{"compound": "tetragonal sodium tetrahydridoborate", "space_group": "#137", "method": "PBE0", "shear modulus of a randomly oriented polycrystal [GPa]": 10.5, "aggregate Young's modulus [GPa]": 26.8, "effective isotropic Poisson ratio": 0.278}
{"compound": "rock-salt PbTe", "space_group": "Fm-3m", "system": "on the r2SCAN+rVV10 structure", "method": "G0W0@HSE06", "computed direct gap Eg^dir [eV]": 1.29, "measured": "smallest direct gap = 0.32 eV (rocksalt, 300 K, direct)"}
{"compound": "SrIn2As2", "space_group": "P63/mmc", "method": "HSEsol", "heat of formation [eV atom⁻¹]": -0.7}
{"compound": "tungsten(IV) telluride", "space_group": "#31", "method": "PBE", "remark": "the same as without the splitting, since it is a metal in PBE", "highest phonon frequency as q → 0 including the nonanalytic term [cm^-1]": 234}
{"compound": "beta-triniobium octabromide", "method": "LAK", "V/N [Å³ per atom]": 27, "measured": "volume = 25.64 Å³/atom (diffraction)"}
{"compound": "GeIn2Li2Se6", "space_group": "#9", "method": "r²SCAN+rVV10", "heat of formation [eV atom⁻¹]": -0.8}
{"compound": "AlB2-type NbB2", "space_group": "P6/mmm", "method": "PBEsol", "lattice parameter along the a axis [Å]": 3.096, "c-axis lattice parameter [Å]": 3.287, "measured": "a = 3.089, c = 3.303 Å (AlB2 type (C32), ideal composition, X-ray diffraction)"}
{"compound": "beta-silver monoiodide", "method": "HSEsol", "computed direct gap Eg^dir [eV]": 2.38, "measured": "band gap = 2.8 eV (wurtzite, 300 K)"}
{"compound": "Al2Ca3O12Si3", "space_group": "#230", "method": "HSEsol", "computed band gap [eV]": 7.1}
{"compound": "monoclinic perovskite bismuth manganese trioxide", "space_group": "#15", "method": "LAK", "V/N [Å³ per atom]": 13}
{"compound": "calcium subnitride", "space_group": "#166", "method": "optB86b-vdW", "heat of formation [eV atom⁻¹]": -0.9}
{"compound": "KBiSe2", "space_group": "R-3m", "method": "BLYP", "heat of formation [eV atom⁻¹]": -0.8}
{"compound": "D022 VPt3", "space_group": "I4/mmm", "method": "HSEsol", "net magnetic moment μ [μ_B/atom]": 0.3, "measured": "saturation moment per atom = 0.025 μB (4.2 K, high-field magnetization to 150 kOe)"}
{"compound": "C40 chromium disilicide", "method": "PBE", "computed band gap [eV]": 0.3, "measured": "band gap = 0.36 eV (single crystal, indirect, optical)"}
{"compound": "CuAl2-type NiZr2", "method": "HSE06", "net magnetic moment μ [μ_B/atom]": 0.0}
{"compound": "Mn2Ta Laves phase", "method": "revPBE+D3", "lattice parameter along the a axis [Å]": 4.759, "c-axis lattice parameter [Å]": 7.838, "measured": "a = 4.87, c = 7.96 Å (C14)"}
{"compound": "cochromite (cobalt(II) chromite)", "method": "r²SCANh", "V/N [Å³ per atom]": 10, "measured": "volume = 10.34 Å³/atom (diffraction)"}
{"compound": "palmierite-type barium orthovanadate", "system": "on the r2SCAN structure", "method": "r²SCANh", "computed direct gap Eg^dir [eV]": 5.25, "measured": "band gap = 3.8 eV (powder, diffuse reflectance)"}
{"compound": "Hf2Au", "space_group": "I4/mmm", "method": "r²SCAN, corrected for spin-orbit coupling", "heat of formation [eV atom⁻¹]": -0.5}
{"compound": "B2 HfRu", "space_group": "#221", "method": "optB88-vdW", "net magnetic moment μ [μ_B/atom]": 0.0}
{"compound": "molybdenum(II) iodide", "space_group": "#64", "method": "r²SCANh", "net magnetic moment μ [μ_B/atom]": 0.0}
{"compound": "rocksalt strontium monoxide", "space_group": "#225", "method": "BLYP", "highest phonon frequency as q → 0 including the nonanalytic term [cm^-1]": 441, "zone-centre longitudinal optic mode frequency [cm^-1]": 441, "measured": "zone-centre LO phonon = 487 cm⁻¹ (cubic)"}
{"compound": "cesium silver fluoride Cs2AgF4", "space_group": "#64", "method": "vdW-DF2", "heat of formation [eV atom⁻¹]": -2.4}
{"compound": "CdCl2-type NiCl2", "space_group": "R-3m", "method": "revPBE+D3", "remark": "D3 may have made this false", "V/N [Å³ per atom]": 19, "measured": "volume = 20.31 Å³/atom (diffraction)"}
{"compound": "O18Se5Sr2V3", "space_group": "#62", "method": "r²SCAN+rVV10", "remark": "in its own antiferromagnetic order", "net magnetic moment μ [μ_B/atom]": 0.0}
{"compound": "B3Cd4O10Y", "space_group": "#8", "method": "r²SCAN0", "heat of formation [eV atom⁻¹]": -2.3}
{"compound": "inverse spinel diiron nickel tetraoxide", "space_group": "#74", "method": "optB88-vdW", "remark": "the same as without the splitting, since it is a metal in optB88-vdW", "highest phonon frequency as q → 0 including the nonanalytic term [cm^-1]": 608}
{"compound": "dimercury difluoride", "space_group": "#139", "method": "BLYP", "lattice parameter along the a axis [Å]": 4.028, "c-axis lattice parameter [Å]": 10.947, "measured": "a = 3.673, c = 10.884 Å"}
{"compound": "LiAlSi2O6", "space_group": "C2/c", "method": "LDA", "heat of formation [eV atom⁻¹]": -3.1, "measured": "formation enthalpy = -3055 kJ/mol (α-spodumene)"}
{"compound": "lithium calcium aluminium fluoride", "space_group": "#163", "method": "RPBE", "heat of formation [eV atom⁻¹]": -3.5}
{"compound": "A15-type GeV3", "method": "BLYP", "V/N [Å³ per atom]": 14, "measured": "volume = 13.55 Å³/atom (diffraction)"}
{"compound": "zinc hexathiohypodiphosphate", "space_group": "#12", "method": "HSE06+D3", "lattice parameter along the a axis [Å]": 5.897, "lattice parameter b [Å]": 10.210, "c-axis lattice parameter [Å]": 6.590, "crystallographic angle β [degrees]": 107.29, "measured": "a = 5.97 Å (on the paper's own axes)"}